| Crystal | Space group | Case | lab value | Theory | Result |
|---|---|---|---|---|---|
| α-quartz SiO2 | P3121 | - | a = 4.921, c = 5.416 Å (diffraction), density = 2.65 g/cm³ (β-quartz (low-temperature, trigonal), 298 K) | DFT-PBEsol | lattice parameter along the a axis 4.950 Å; unit-cell edge length c 5.442 Å; D_calc 2.592 g/cc; average nearest-neighbor distance ⟨d_NN⟩ 1.619 Å; shortest interatomic contact 1.619 Å |
| Fe3CoNi8 | P2/m | - | - | DFT (LDA) | lattice parameter along the a axis 4.880 Å; lattice constant b 3.433 Å; unit-cell edge length c 7.693 Å |
| MoN | P63/mmc | - | MoN (hexagonal): density = 9.2 g/cm³ (298 K) | DFT (LDA) | lattice parameter along the a axis 2.820 Å; unit-cell edge length c 11.26 Å; D_calc 9.420 g/cc; average nearest-neighbor distance ⟨d_NN⟩ 2.137 Å; shortest interatomic contact 2.122 Å |
| Al2CS | R3m | - | - | DFT-PBE | lattice parameter along the a axis 3.460 Å; unit-cell edge length c 18.23 Å; D_calc 2.584 g/cc; average nearest-neighbor distance ⟨d_NN⟩ 2.047 Å; shortest interatomic contact 1.917 Å |
| Si6ON7 | P1 | distant dopant pair | - | DFT-PBE | lattice parameter along the a axis 5.695 Å; lattice constant b 7.880 Å; unit-cell edge length c 7.835 Å; d_min(O–O) 4.062 Å |
| SrCaTi2O6 | I-42m | - | - | DFT-PBEsol | lattice parameter along the a axis 5.405 Å; unit-cell edge length c 7.805 Å |
| In2AlN3 | Cmc21 | - | - | DFT-PBE | lattice parameter along the a axis 3.405 Å; lattice constant b 17.93 Å; unit-cell edge length c 5.517 Å; D_calc 5.890 g/cc; average nearest-neighbor distance ⟨d_NN⟩ 2.039 Å; mean N–neighbor distance (2 nearest neighbors) 2.010 Å |
| ilmenite-type MnGeO3 | R-3 | Ga substituting for Mn, 1 in 8 | - | DFT (r2SCAN) | lattice parameter along the a axis 5.036 Å; unit-cell edge length c 14.34 Å; average of the 6 shortest interatomic distances from the doping site 2.169 Å; per-atom volume change ΔV/V_0 0.577 % |
| HfTiO4 | P-421m | - | - | DFT-PBEsol | lattice parameter along the a axis 4.703 Å; unit-cell edge length c 6.149 Å |
| LaRhIn5 | P4/mmm | cadmium at the indium position (12-fold site), sublattice concentration 1/20 | - | DFT (r2SCAN) | lattice parameter along the a axis 4.709 Å; unit-cell edge length c 7.618 Å; average of the 12 shortest interatomic distances from the doping site 3.313 Å; per-atom volume change ΔV/V_0 -0.322 % |
| ReW2O9 | P-3m1 | - | - | DFT (r2SCAN) | lattice parameter along the a axis 5.364 Å; unit-cell edge length c 6.571 Å; D_calc 7.077 g/cc; average nearest-neighbor distance ⟨d_NN⟩ 1.885 Å; mean W–neighbor distance (6 nearest neighbors) 1.906 Å |
| Fe2TeO6 | P42/mnm | P substituting for O (site 2 of 2), 4.17% P | - | DFT-PBEsol | lattice parameter along the a axis 4.507 Å; unit-cell edge length c 9.093 Å; average of the 3 shortest interatomic distances from the doping site 2.100 Å; per-atom volume change ΔV/V_0 4.486 % |
| Ti2CrN3 | P-3m1 | Mo substituting for Ti, 1 in 8 | - | DFT-PBEsol | lattice parameter along the a axis 2.977 Å; unit-cell edge length c 7.094 Å; average of the 6 shortest interatomic distances from the doping site 2.142 Å; per-atom volume change ΔV/V_0 0.969 % |
| InN | F-43m | - | a = 4.98 Å (3C, 298 K) | DFT-PBE | lattice parameter along the a axis 5.041 Å |
| L12 Pd3Fe | Pm-3m | Ga substituting for Fe, 1 in 8 | - | DFT-PBE | lattice parameter along the a axis 3.891 Å; average of the 12 shortest interatomic distances from the doping site 2.769 Å; per-atom volume change ΔV/V_0 0.248 % |
| Ni11Ge2Te4 | P4mm | - | - | PBE+D3(BJ) | lattice parameter along the a axis 3.665 Å; unit-cell edge length c 18.78 Å |
| SnSiC2 | P63mc | - | - | DFT-PBE | lattice parameter along the a axis 3.342 Å; unit-cell edge length c 11.05 Å; D_calc 5.311 g/cc; average nearest-neighbor distance ⟨d_NN⟩ 1.966 Å; shortest interatomic contact 1.868 Å |
| Li3SbS3 | R-3 | lead at the antimony position, sublattice concentration 1/4 | - | DFT-PBEsol | lattice parameter along the a axis 7.010 Å; unit-cell edge length c 19.34 Å; average of the 3 shortest interatomic distances from the doping site 2.823 Å; per-atom volume change ΔV/V_0 0.319 % |
| CdS | Imm2 | biaxially strained by -1% in the (110) plane | - | DFT-PBEsol | lattice parameter along the a axis 4.083 Å; lattice constant b 4.145 Å; unit-cell edge length c 5.775 Å |
| InGa2P3 | P3m1 | tin at the gallium position (site 1 of 2), sublattice concentration 1/8 | - | DFT (r2SCAN) | lattice parameter along the a axis 4.012 Å; unit-cell edge length c 9.755 Å; average of the 4 shortest interatomic distances from the doping site 2.551 Å; per-atom volume change ΔV/V_0 3.067 % |
| Si3C2Ge | Imm2 | N substituting for C, 10% N | - | DFT-PBEsol | lattice parameter along the a axis 3.108 Å; lattice constant b 10.44 Å; unit-cell edge length c 4.791 Å; average of the 4 shortest interatomic distances from the doping site 1.946 Å; per-atom volume change ΔV/V_0 -0.585 % |
| Co4NiSi10 | C2/m | gallium at the silicon position (site 4 of 5), sublattice concentration 1/30 | - | DFT-PBE | lattice parameter along the a axis 6.571 Å; lattice constant b 3.803 Å; unit-cell edge length c 15.72 Å; average of the 4 shortest interatomic distances from the doping site 2.400 Å; per-atom volume change ΔV/V_0 0.571 % |
| Ga3NPAs | P3m1 | germanium at the phosphorus position, sublattice concentration 1/4 | - | DFT (LDA) | lattice parameter along the a axis 3.647 Å; unit-cell edge length c 9.150 Å; average of the 4 shortest interatomic distances from the doping site 2.346 Å; per-atom volume change ΔV/V_0 0.732 % |
| Pb2Cd2SSe3 | Pm | - | - | DFT-PBE | lattice parameter along the a axis 7.248 Å; lattice constant b 4.194 Å; unit-cell edge length c 7.254 Å; β angle of the conventional unit cell 109.4 degrees |
| GeSi11 | Cm | - | - | DFT-PBEsol | lattice parameter along the a axis 14.31 Å; lattice constant b 3.842 Å; unit-cell edge length c 9.189 Å |
| orthorhombic WTe2 | - | - | a = 3.496, b = 6.282, c = 14.073 Å (orthorhombic Td, earlier experimental lattice parameter, on the paper's own axes), density = 9.51 g/cm³ (orthorhombic) | r²SCAN+D3(BJ) | lattice parameter along the a axis 3.503 Å; lattice constant b 6.273 Å; unit-cell edge length c 14.24 Å; D_calc 9.323 g/cc; average nearest-neighbor distance ⟨d_NN⟩ 2.743 Å; avg. interlayer spacing 7.119 Å |
| NiAs-type TiS | - | - | a = 3.299, c = 6.38 Å (diffraction), density = 4.46 g/cm³ | DFT-PBEsol | lattice parameter along the a axis 3.207 Å; unit-cell edge length c 6.412 Å; D_calc 4.648 g/cc; average nearest-neighbor distance ⟨d_NN⟩ 2.449 Å; shortest interatomic contact 2.449 Å |
| HfTiN2 | P4/mmm | carbon at the nitrogen position (next to 2 Hf and 4 Ti), 12.5% C doping | - | DFT-PBEsol | lattice parameter along the a axis 3.102 Å; unit-cell edge length c 4.382 Å; average of the 6 shortest interatomic distances from the doping site 2.152 Å; per-atom volume change ΔV/V_0 0.902 % |
| Ti6CN5 | Cmmm | - | - | DFT-PBE | lattice parameter along the a axis 4.256 Å; lattice constant b 12.81 Å; unit-cell edge length c 4.255 Å |
| Cu2ZnSnS4 | I-4 | - | a = 5.427, c = 10.854 Å (kesterite) | DFT-PBEsol | lattice parameter along the a axis 5.380 Å; unit-cell edge length c 10.75 Å |
| CoNiAl2 | P4/mmm | - | - | DFT-PBEsol | lattice parameter along the a axis 2.828 Å; unit-cell edge length c 5.752 Å |
| Rb2ClI | P4/mmm | Se substituting for Cl, 1 in 8 | - | DFT-PBEsol | lattice parameter along the a axis 4.163 Å; unit-cell edge length c 8.192 Å; average of the 8 shortest interatomic distances from the doping site 3.550 Å; per-atom volume change ΔV/V_0 0.888 % |